Simulation summary

We ran BEEF-vdW on Mo2IrRh [P4/mmm] and found that its volume is 15.0 Å³ per atom.
When Mn₆AlGa₂Si₃ [No. 71] is calculated with PBEsol, the volume is 11.9 Å³ per atom.
When δ-Pd₂Al₃ [No. 164] (1.5 GPa) is calculated with MEAM (force field), the volume is 14.7 Å³ per atom.
When α-cristobalite GeO2 [P41212] is calculated with r2SCAN+rVV10, the volume is 14.0 Å³ per atom. In experiments on GeO2 (P42/mnm), the volume is 9.23 Å³/atom (diffraction).
When SrBi₂O₆ [No. 162] is calculated with PBEsol+D3(BJ), the volume is 16.0 Å³ per atom. Experimentally, it has a volume of 15.77 Å³/atom (diffraction).
When BeHgZnS₃ [No. 44] is calculated with HSE06, the volume is 19.6 Å³ per atom.
We ran PBEsol on TaV₅N₃ [No. 8] and found that its volume is 10.7 Å³ per atom.
When InOCl [No. 59] is calculated with HSE06+D3(BJ), the volume is 19.0 Å³ per atom.
When Cd₃S₂Te [No. 44] is calculated with r²SCAN, the volume is 28.3 Å³ per atom.
We ran r2SCAN-L on Ca₂Ga₃Al [No. 8] and found that its volume is 21.0 Å³ per atom.
When TiCoCuGa [No. 216] (4 GPa) is calculated with r²SCAN, the volume is 12.4 Å³ per atom.
We ran PBEsol on In₂Al₃As₃P₂ [No. 44] (6 GPa) and found that its volume is 22.1 Å³ per atom.